First-principles data

Task: estimate the DFT-PBE result for L12 Fe₃Ge.
Answer: formation energy per atom -0.09 eV atom⁻¹

Q: What does r²SCAN+U give for LiZnNiF₆ (Pc)?
A: The ρ_calc is 4.28 g/cm^3 and the signed distance to the hull of all other phases (positive above) is 15 meV per atom.

Task: estimate the DFT-r2SCAN result for EuTaO₂N (P4/mmm).
Answer: B0 218 GPa

Q: What does PBE0 give for RbAg₂LuF₆ (R3)?
A: The computed minimum direct energy gap is 4.98 eV and the ρ_calc is 5.52 g/cm^3.

Task: estimate the DFT-r2SCAN result for RbK₂Fe₂S₄ (Cmcm).
Answer: formation energy per atom -1.08 eV atom⁻¹

Task: estimate the r²SCAN+rVV10 result for Ag₂HgSnS₄ (Pc).
Answer: modulus of elasticity in shear 12 GPa and elastic modulus (E) 34 GPa

Q: What does DFT-r2SCAN give for Ti₂TcGa (F4̄3m)?
A: The computed electronic band gap is 0.05 eV.

Q: What does DFT-r2SCAN give for Li5Mo3O8 (R3m)?
A: The mean atomic volume is 8.9 Å3/atom.

Task: estimate the DFT-r2SCAN result for Pt₈Ga₃Ge (Pm).
Answer: net magnetization 0.00 μ_B/atom

Q: What does r²SCAN+rVV10 give for ordered Cs₀.₂Li₀.₈Cl (P4̄m2)?
A: The formation energy per atom is -2.14 eV atom⁻¹.

Q: What does r²SCAN+rVV10 give for LaTiGe (P4/nmm)?
A: The formation energy per atom is -0.73 eV atom⁻¹.

Q: What does RPBE give for Ho₄OsZn₃ (Im3̄m) (compare: mixture) (remark: 4f levels left out)?
A: The V_RPBE is 22.01 Å3/atom and the ΔEf (RPBE) is -0.310 eV atom⁻¹.

Q: What does DFT-HSE06 give for AgPd2Br5 (C2/c)?
A: The computed minimum direct energy gap is 1.70 eV.

Task: estimate the r²SCAN+U result for Sr₄FeO₅ (P2₁/m).
Answer: formation energy per atom -2.72 eV atom⁻¹

Task: estimate the r²SCAN+U result for Fe₂O₃ (R3̄).
Answer: ρ_calc 4.97 g/cm^3 and signed distance to the hull of all other phases (positive above) 85 meV per atom
As measured, Fe2O3 (haematite, R-3c) has a density of 5.3 g/cm³ (specific gravity).

Task: estimate the mBJ result for cobaltite (CoAsS).
Answer: computed offset of the smallest direct gap above Eg from the modified Becke–Johnson (mBJ) potential 0.33 eV

Task: estimate the r²SCAN+rVV10 result for Cs₄Sn₃Br₁₂ (R3̄m).
Answer: ρ_calc 4.40 g/cm^3, signed distance to the hull of all other phases (positive above) 15 meV per atom and energy of cohesion 3.04 eV atom⁻¹

Task: estimate the r²SCAN+rVV10 result for Y₅Pd₂Bi (I4/mcm).
Answer: ρ_calc 6.93 g/cm^3, signed distance to the hull of all other phases (positive above) 1 meV per atom, energy of cohesion 4.90 eV atom⁻¹ and N(EF) 0.69 per eV per atom

Task: estimate the r²SCAN+rVV10 result for LaSbO₃ (P2₁/c).
Answer: formation energy per atom -2.65 eV atom⁻¹

Task: estimate the r²SCAN+rVV10 result for Bi2TeSe2 (P3m1).
Answer: computed electronic band gap 0.75 eV
In the lab, Bi2TeSe2 (alloy, R-3m) shows a band gap of 0.25 eV (ARPES at 10-80 K).

Q: What does r²SCAN+U+rVV10 give for VCl₄ (I222)?
A: The mean atomic volume is 28.0 Å3/atom.

Q: What does r²SCAN+U give for Ba₃MnO₄ (Immm)?
A: The computed minimum direct energy gap is 2.06 eV.

Task: estimate the DFT-r2SCAN result for Nb₂VGeB₄ (P6̄m2).
Answer: mean atomic volume 10.6 Å3/atom

Task: estimate the DFT-PBE result for KMn₃O₆ (Cmcm).
Answer: maximum local magnetic moment 3.17 Bohr magnetons and saturation magnetic polarisation Js 0.80 T

Q: What does DFT-r2SCAN give for K₂NaSn₃Bi₃ (P6₃mc) (NM calculation)?
A: The mean atomic volume is 36.9 Å3/atom.

Task: estimate the the learned potential PET-MAD result for NaZnAl (Imma).
Answer: energy above this phase of the most stable alternative polymorph from a structure search -31 meV per atom

Q: What does DFT-PBE give for CsTaN₂ (I4̄2d)?
A: The net magnetization is 0.00 μ_B/atom.

Q: What does r²SCAN+rVV10 give for La3CrSbN3 (P63/m)?
A: The maximum local magnetic moment is 1.97 Bohr magnetons, the saturation magnetic polarisation Js is 0.00 T and the ferromagnetic stabilization energy relative to the lowest competing magnetic order is -193 meV per magnetic atom.

Task: estimate the DFT-r2SCAN result for ThMoB4 (Cmmm).
Answer: ρ_calc 9.02 g/cm^3, signed distance to the hull of all other phases (positive above) -18 meV per atom, energy of cohesion 6.66 eV atom⁻¹ and N(EF) 0.33 per eV per atom
Measurements on it find a density of 9.05 g/cm³ (X-ray density, X-ray diffraction).

Task: estimate the DFT-r2SCAN result for LaNiPt4 (P6/mmm).
Answer: net magnetization 0.19 μ_B/atom

Q: What does r²SCAN+rVV10 give for Li₃Sb (Fm3̄m)?
A: The net magnetization is 0.00 μ_B/atom.

Task: estimate the DFT-r2SCAN result for KCuNi₂S₄ (I4̄m2).
Answer: mean atomic volume 19.0 Å3/atom